First-principles data

chalcopyrite MgSiAs$_{2}$ [#122] by PBEsol -> bulk modulus B 63 GPa
HfTaNbC3 [I4mm] by PBEsol -> bulk modulus B 304 GPa
BiSb$_{3}$Se$_{2}$S$_{4}$ [#8] by PET-OMAD-S+D3(BJ) (machine-learned potential) -> bulk modulus B 47 GPa
Ta$_{3}$Mo$_{2}$WN$_{6}$ [#143] by PET-OMat-S (machine-learned potential) -> bulk modulus B 328 GPa
In2Te5 [I4/m] by PET-MAD-S 1.6 (machine-learned potential) -> bulk modulus B 16 GPa
ZnCd$_{3}$TeSe$_{3}$ [#160] by PET-OMat-S (machine-learned potential) -> bulk modulus B 44 GPa
NaLi$_{3}$Al$_{4}$O$_{8}$ [#5] by PBEsol -> bulk modulus B 91 GPa
V$_{2}$MnCoSb$_{2}$ [#160] by PET-OMat-S (machine-learned potential) -> bulk modulus B 119 GPa
Ga$_{6}$Al$_{2}$AsP$_{5}$Sb$_{2}$ [#6] by PET-OMAD-S (machine-learned potential) -> bulk modulus B 68 GPa
Cd5HgS5Se [P31m] by PET-OMat-S (machine-learned potential) -> bulk modulus B 51 GPa
Sb$_{2}$Te$_{3}$ [#62] by PET-OMat-S+D3(BJ) (machine-learned potential) -> bulk modulus B 28 GPa [experiment: Sb2Te3 (R-3m): bulk modulus = 40 GPa (equation of state with B' = 4.0)]
ordered Zn$_{0.5}$Cd$_{0.5}$S$_{0.25}$Se$_{0.25}$Te$_{0.5}$ [Pm, monoclinic] by Stillinger-Weber (force field) -> bulk modulus B 61 GPa
half-Heusler YPtSb by SevenNet-l3i5 (machine-learned potential) -> bulk modulus B 100 GPa
ordered Al$_{0.125}$In$_{0.125}$Ga$_{0.75}$Sb [F-43m, cubic] by PET-OMat-S (machine-learned potential) -> bulk modulus B 41 GPa
AgTe$_{3}$ [#229] by PET-OMAD-S (machine-learned potential) -> bulk modulus B 58 GPa
KBiO$_{3}$ [#148] by PBE -> bulk modulus B 52 GPa
ZnSiN$_{2}$ [#160] by PBE -> bulk modulus B 170 GPa
ZrSi$_{4}$GeN$_{8}$ [#82] by GFN1-xTB (tight binding) (remark: doubtful: the cell is unstable against strain in DFT) -> bulk modulus B 178 GPa
InGa$_{3}$AlPAs$_{4}$ [#8] by PET-OMat-S (machine-learned potential) -> bulk modulus B 60 GPa
Sc$_{4}$InGa [#187] by MACE-MPA-0 (machine-learned potential) -> bulk modulus B 68 GPa
Sn$_{3}$ZnO$_{4}$ [#25] by PBE+D3(BJ) -> bulk modulus B 31 GPa
MgCdZn3O5 [Cm] by MACE-MPA-0 (machine-learned potential) -> bulk modulus B 114 GPa
W$_{4}$S$_{5}$SeTe$_{2}$ [#8] by PET-OMat-S+D3(BJ) (machine-learned potential) -> bulk modulus B 58 GPa
TiVGe$_{2}$ [#44] by PBEsol -> bulk modulus B 143 GPa